| crystal | symmetry | theory | mean atomic volume [A^3/atom] | experiment |
|---|---|---|---|---|
| NaLa2TaSO5 | Pc | MACE-MPA-0+D3(BJ) (machine-learned potential) | 16 | - |
| MgTa<sub>2</sub>O<sub>6</sub> (magnesium tantalate) | C2/m, no. 12 | vdW-DF2 | 13 | MgTa2O6 (P42/mnm): volume 11.38 Å³/atom (diffraction) |
| CsRbTe | F-43m, no. 216 | r2SCAN meta-GGA | 56 | - |
| In<sub>2</sub>Al<sub>2</sub>N<sub>3</sub>P | Pmm2, no. 25 | DFT (PBEsol) | 15 | - |